Calculated properties

Calculations on ordered Hf0.5Zr0.5N (#123) (uniaxial strain ∥ [100]: +1%) with SevenNet-0 (machine-learned potential) yield a volume of 12.0 Å³/atom. In experiments on RuTa (Pm-3m), the volume is 16.19 Å³/atom (diffraction). Calculations on B2 RuTa with LDA yield a volume of 15.1 Å³/atom. With MACE-MPA-0 (machine-learned potential), we obtain for ordered Sr0.5Ca0.5SnO3 (#225) a shear modulus (Hill average) of 84.66 GPa, a Young's modulus (Hill average) of 212.8 GPa, an elastic constant C11 of 282.5 GPa, an elastic constant C12 of 77.24 GPa, an elastic constant C44 of 74.41 GPa and a Poisson's ratio (Hill average) of 0.257. With vdW-DF-cx, we obtain for CoInNi (#156) a formation energy of 0.40 eV/atom. Calculations on IrCuAl2 (#123) with PET-OMat-S (machine-learned potential) yield a formation energy of -0.57 eV/atom. With rSCAN, we obtain for Sr2SnTiO6 (#123) a calculated band gap of 2.25 eV. With PBE, we obtain for ordered Cd0.5Zn0.5Te (#160) ((0001) plane strained biaxially by +2%, remaining dimensions unchanged) a hole mass (harmonic mean over directions) of 0.173 m_e, an energy relative to the unstrained cell of 6.771 meV/atom and a mean in-plane stress, positive in tension of 1.597 GPa. Calculations on ordered W0.5Mo0.5SeTe (#156) (uniaxial strain ∥ [1-100]: -2.4%) with PBE+D3(BJ) yield a mean transverse strain of 0.435 %. With PBE, we obtain for ordered In2.5Al0.5N2P (#8) (uniaxial strain ∥ [100]: +2.4%) a volume of 18.1 Å³/atom. With MACE-MPA-0 (machine-learned potential), we obtain for η-Cu2In a volume of 15.5 Å³/atom. Experimentally, ZrSiTe (P4/nmm) has a volume of 21.66 Å³/atom (295 K, diffraction). Calculations on ZrSiTe (#129) with r²SCAN+rVV10 (remark: doubtful: it relaxed to a cell whose proportions differ from the given one's by over 8%) yield a volume of 22.7 Å³/atom. Calculations on NiS3 (#47) with PBE (remark: without LO-TO splitting) yield a highest zone-center phonon of 388 cm-1. With PBEsol, we obtain for ordered Ga0.2Al0.8P (#44) (external pressure of 1.5 GPa) a lowest optical phonon at the zone centre (negative if imaginary) of 87.90 cm⁻¹, a mean electronic relative permittivity of 8.718 and a long-wavelength refractive index (mean over directions) of 2.953. As measured, ZrO2 (monoclinic, P21/c) has a formation enthalpy of -1094.8 kJ/mol, or -3.7824 eV/atom (298 K). With LDA, we obtain for polar orthorhombic ZrO2 (remark: doubtful: it includes the strain energy of another functional's geometry) a formation energy of -3.86 eV/atom. With PET-MAD-S 1.6 (machine-learned potential), we obtain for ScVSiGe (#26) (biaxially strained by -2.4% in the (100) plane) a volume of 15.4 Å³/atom. With AM05, we obtain for ZrGeSi2O8 (#35) a formation energy of -2.43 eV/atom.